First-principles data

1. CdMg2S2Se [R3m], at 2 GPa: DFT (PBEsol) computed smallest direct gap 1.616 eV
2. zirconium(IV) selenide [P6_3mc, No. 186]: r2SCAN meta-GGA computed smallest direct gap 1.389 eV; vs measured: ZrSe2 (P-3m1): smallest direct gap = 1.61 eV
3. Mg2Cd2Hg2TeS5 [C2], -1.5% uniaxial strain along [010]: HSE06 hybrid DFT computed smallest direct gap 1.642 eV, energy relative to the unstrained cell 0.480 meV/atom, uniaxial stress, positive in tension -0.384 GPa
4. BiGaF6 [R-3, No. 148], +1% biaxial strain in the (11-20) plane, other dimensions held: PBE0+SOC computed smallest direct gap 6.735 eV
5. CsMgSbBr6 [P312], at 6 GPa: HISS computed smallest direct gap 3.441 eV
6. Mg7S3Te4 [Imm2, No. 44]: HISS computed smallest direct gap 2.937 eV
7. Ga2AlAs3 [P3m1, No. 156]: TASK computed smallest direct gap 1.847 eV
8. AlBN2 [P-4m2]: HSE06 hybrid DFT computed smallest direct gap 4.408 eV
9. LaC3O6H3 [R3m, No. 160], on the lattice of LuC3O6H3: TM computed smallest direct gap 4.119 eV
10. CsKZrF6 [P312, No. 149]: SCAN0 computed smallest direct gap 10.08 eV
11. Ba2Zn2O2SeTe [P3m1]: r²SCAN+D3(BJ) computed smallest direct gap 1.514 eV
12. PbZn4Te5 [Imm2, No. 44], on the lattice of HgZn4Te5: HSE06 hybrid DFT computed smallest direct gap 2.114 eV
13. ordered Zn0.5Hg0.5GeO3 [R3, No. 146]: QSGW computed smallest direct gap 3.417 eV
14. SrAgSCl [P4/nmm, No. 129], +2.4% uniaxial strain along [001]: AK13 computed smallest direct gap 2.466 eV
15. ordered ZnS0.8Te0.2 [P3m1, No. 156], -3% uniaxial strain along [1-100]: HSE12s computed smallest direct gap 0.906 eV, energy relative to the unstrained cell 5.384 meV/atom, uniaxial stress, positive in tension -2.620 GPa
16. cubic double perovskite strontium aluminum tantalate, -2.4% uniaxial strain along [001]: DFT (PBEsol) computed smallest direct gap 3.476 eV
17. ordered Mg0.2Zn0.8S0.2Se0.8 [I-4m2, No. 119], +1% uniaxial strain along [001]: r2SCAN meta-GGA computed smallest direct gap 2.189 eV
18. epsilon-indium sulphide: DD-r²SCANH computed smallest direct gap 2.019 eV; vs measured: In2S3 (β, tetragonal, spinel type, I41/amd): smallest direct gap = 2.03 eV
19. ordered In0.5Al0.5P0.5As0.5 [Pmc2_1, No. 26]: HSE06 hybrid DFT computed smallest direct gap 1.930 eV
20. AgCuAl2O4 [P-6m2, No. 187], +0.5% biaxial strain in the (0001) plane: r2SCAN meta-GGA computed smallest direct gap 2.315 eV
21. Ga2AlBN4 [R3m, No. 160]: AM05 computed smallest direct gap 2.965 eV
22. MgZn3Te4 [P-4m2]: DFT-LDA computed smallest direct gap 1.227 eV; vs measured: MgZn3Te4 (alloy, F-43m): band gap = 2.4 eV (UV-vis-NIR transmittance)
23. PNO [I212121], +1.6% uniaxial strain along [100], other dimensions held: HSE06 hybrid DFT computed smallest direct gap 7.240 eV
24. InGa3P4 [R3m], on the lattice of InGa3As4: r2SCAN meta-GGA computed smallest direct gap 0.816 eV
25. Ba2AgAs [Fm-3m, No. 225], on the lattice of Sr2AgAs: HSE06 hybrid DFT computed smallest direct gap 0.707 eV
26. NaLuRuH6 [F-43m, No. 216], +4.5% shear strain between [110] and [001]: r2SCAN meta-GGA computed smallest direct gap 3.023 eV
27. CsGeSbCl6 [P312, No. 149]: HSE06 hybrid DFT computed smallest direct gap 3.951 eV
28. ZnInPS [R3m, No. 160], on the lattice of ZnGaPS: DD-RSH-CAM computed smallest direct gap 2.154 eV
29. AgIn2S3I [Cm, No. 8]: DD-r²SCANH computed smallest direct gap 2.313 eV
30. Y4GeO8 [C2/m, No. 12]: TASK computed smallest direct gap 4.620 eV
31. LiTlZrF6 [P312], -3% biaxial strain in the (0001) plane: DFT-LDA computed smallest direct gap 5.387 eV
32. Ba2CN2O [R-3m, No. 166], on the lattice of Sr2CN2O: DFT (PBEsol) computed smallest direct gap 2.289 eV